Simulation summary

With r2SCAN, we obtain for a neutral Ca vacancy in Ca4GaSb (space group P4/mmm) (24-atom cell, from the pure elements) a formation energy of 1.8 eV.
Calculations on TaS₂ (space group R3̄m) with r2SCAN+D3(BJ) yield a volume of 20 Å³/atom. In experiments on TaS2 (Fmm2), the volume is 35.06 Å³/atom (diffraction).
Calculations on Cr substituting for Ag in delafossite AgInO2 (space group R-3m) (25% Cr) with r2SCAN+SOC yield a net spin moment of the cell of 4.934 μB and a largest orbital moment on one atom, in size of 0.008 μB.
Calculations on the (100) surface of CaPt2GeSi (space group P4/nmm) (8.5 Å film) with rev-vdW-DF2 yield a work function of 4.4 eV.
With optPBE-vdW, we obtain for the (10-10) surface of Mg3Pt2PdGa3 (space group P-62m) (18.1 Å film) (remark: doubtful) a density of states within about 0.2 eV of the Fermi level of 0.352 states/eV per atom.
Calculations on Hf₂PtSe₄S₂ (space group Cm) with HSE06+D3 yield a volume of 23 Å³/atom.
Calculations on In2TaNbO8 (space group P2) with HSE06 yield a formation energy of -2.4 eV/atom.
With PET-OMat-S (machine-learned potential), we obtain for a neutral Sn antisite on the Se site (next to 1 In and 5 Sn) in InSn₃Se₄ (space group P4/mmm) (relative to the pure elements, supercell of 32 atoms) a formation energy of 1.5 eV.
Calculations on Ni on the Ge site in L12 Fe₃Ge (1 out of 8) with SOGGA (remark: doubtful) yield a net spin moment of the cell of 54 μB.
With r2SCAN, we obtain for S substituting for Te (site 4 of 5) in Ti3Te5 (space group P-1) (1 in 20) a density of states within about 0.4 eV of the Fermi level of 0.673 states/eV per atom.
With MS1, we obtain for Rb₂LiRhBr₆ (space group P3̄m1) (remark: doubtful: it includes the strain energy of another functional's geometry) a formation energy of -1.4 eV/atom.
Calculations on Au on the Rh site (site 1 of 3) in ordered LaRh₂Ge₁.₅Si₀.₅ (space group P4̄m2) (1 out of 16) with r2SCAN yield a lattice constant a of 4.265 Å, a lattice constant c of 10.16 Å, a mean distance from the doped site to its 4 nearest neighbours of 2.617 Å and a change in volume per atom of 0.661 %.